Computed values

Calculations on Co8PtIr in P3m1, #156 with PBEsol yield a mean atomic volume of 11.5 Å^3/atom. Calculations on In7NP3As3 in R3m, #160 with PBEsol yield a mean atomic volume of 25.1 Å^3/atom. Calculations on Ta2SiSeTe in P3m1, #156 (-1% [1-100] uniaxial strain) with r²SCAN+D3(BJ) yield a mean atomic volume of 21.4 Å^3/atom. With r²SCAN, we obtain for BaGd2Se3 in C2/m, #12 (-0.8% isotropic strain within the (100) plane) a mean atomic volume of 27.7 Å^3/atom. With PBEsol, we obtain for MnFe7B8 in Cm a mean atomic volume of 7.8 Å^3/atom. Calculations on IrCo2RuSi4 in Pmmm, #47 with PBEsol yield a mean atomic volume of 11.8 Å^3/atom. With r²SCAN, we obtain for Pb3CdTe4 in R-3m, #166 (-2.4% isotropic strain within the (0001) plane) a mean atomic volume of 32.3 Å^3/atom. Calculations on ZrPt4S7Se3 in P3m1 with rev-vdW-DF2 yield a mean atomic volume of 19.6 Å^3/atom. With EAM (force field), we obtain for Mg3WAu12 in P4/mmm, #123 a mean atomic volume of 17.7 Å^3/atom. Calculations on Ga3AlPSb3 in Pmm2, #25 with r²SCAN+SOC yield a mean atomic volume of 26.6 Å^3/atom. Calculations on Rb2MgMnF6 in P4/mmm, #123 with PBEsol (remark: not the ground state) yield a mean atomic volume of 14.2 Å^3/atom. With BEEF-vdW, we obtain for Ni2PtAl5 in Imm2 a mean atomic volume of 13.8 Å^3/atom. With r²SCAN+D3(BJ), we obtain for ordered Mo0.75W0.25Se2 in P-6m2, #187 a mean atomic volume of 20.6 Å^3/atom. Measurements on unstrained Ag (Fm-3m) find a volume of 17.05 Å³/atom (293 K, diffraction). Calculations on 3C-Ag (+1.5% isotropic strain within the (110) plane) with SCC-DFTB (tight binding) yield a mean atomic volume of 19.5 Å^3/atom. Calculations on Ba2Li6In in P-3m1, #164 (-3% [0001] uniaxial strain) with LDA yield a mean atomic volume of 26.1 Å^3/atom. Calculations on Ti3Se4 in C2/m, #12 (-0.75% [001] uniaxial strain) with PET-OMat-S (machine-learned potential) yield a mean atomic volume of 19.8 Å^3/atom.